With PBE, we obtain for ordered Ga0.5Al0.5NO4 (space group C2) ((001)-plane biaxial strain: +1.6%) a lattice parameter a of 6.333 angstrom, a cell length b of 6.559 angstrom, a lattice parameter c of 6.543 angstrom, a calculated density of 3.088 g cm⁻³, an average nearest-neighbor distance of 1.458 angstrom and a shortest Ga nearest-neighbour distance of 1.872 angstrom. Calculations on IrPt3Ge2Si2 (space group Pm) ((001)-plane biaxial strain: +2%) with PBE yield a lattice parameter a of 5.722 angstrom, a cell length b of 3.744 angstrom, a lattice parameter c of 6.042 angstrom, a calculated density of 12.56 g cm⁻³, an average nearest-neighbor distance of 2.453 angstrom and a shortest Pt nearest-neighbour distance of 2.398 angstrom. With PBE, we obtain for Li2MnNbO4 (space group Imma) ((010)-plane biaxial strain: +0.75%) a lattice parameter a of 5.913 angstrom, a cell length b of 6.125 angstrom, a lattice parameter c of 9.025 angstrom, a calculated density of 4.587 g cm⁻³, an average nearest-neighbor distance of 2.086 angstrom and a shortest O nearest-neighbour distance of 2.013 angstrom. Calculations on BiSbTe3 (space group P2/m) (ε_[010] = +2%, uniaxial) with PBE+D3(BJ) yield a lattice parameter a of 7.451 angstrom, a cell length b of 4.395 angstrom, a lattice parameter c of 10.36 angstrom, a calculated density of 7.160 g cm⁻³, an average nearest-neighbor distance of 3.044 angstrom and a shortest Te nearest-neighbour distance of 2.989 angstrom. With PBEsol, we obtain for Sr3Ge2As4 (space group P21/c) ((001)-plane biaxial strain: +1%) a lattice parameter a of 7.669 angstrom, a cell length b of 18.60 angstrom, a lattice parameter c of 7.402 angstrom, a calculated density of 4.806 g cm⁻³, an average nearest-neighbor distance of 2.671 angstrom and a shortest Sr nearest-neighbour distance of 3.096 angstrom. In experiments on Sr3Ge2As4 (P21/c), a = 7.625, b = 18.514, c = 7.47 Å (diffraction structure determination, on the paper's own axes). With rev-vdW-DF2, we obtain for NbWTe4 (space group P-6m2) (ε_[1-100] = -0.5%, uniaxial) a lattice parameter a of 3.588 angstrom, a lattice parameter c of 13.91 angstrom, a calculated density of 8.401 g cm⁻³, an average nearest-neighbor distance of 2.767 angstrom, a shortest Nb nearest-neighbour distance of 2.790 angstrom and a longest Nb–neighbour distance in the first coordination sphere of 2.793 angstrom. Calculations on Ga6P5As (space group Pmm2) ((100)-plane biaxial strain: -0.8%) with PBE yield a lattice parameter a of 3.939 angstrom, a cell length b of 11.67 angstrom, a lattice parameter c of 5.490 angstrom, a calculated density of 4.264 g cm⁻³, an average nearest-neighbor distance of 2.377 angstrom and a shortest P nearest-neighbour distance of 2.364 angstrom. With PBEsol, we obtain for ordered Na0.5Li0.5BF4 (space group Amm2) ((010)-plane biaxial strain: +0.5%) a lattice parameter a of 6.622 angstrom, a cell length b of 6.505 angstrom, a lattice parameter c of 6.369 angstrom, a calculated density of 2.464 g cm⁻³, an average nearest-neighbor distance of 1.534 angstrom and a shortest B nearest-neighbour distance of 1.401 angstrom.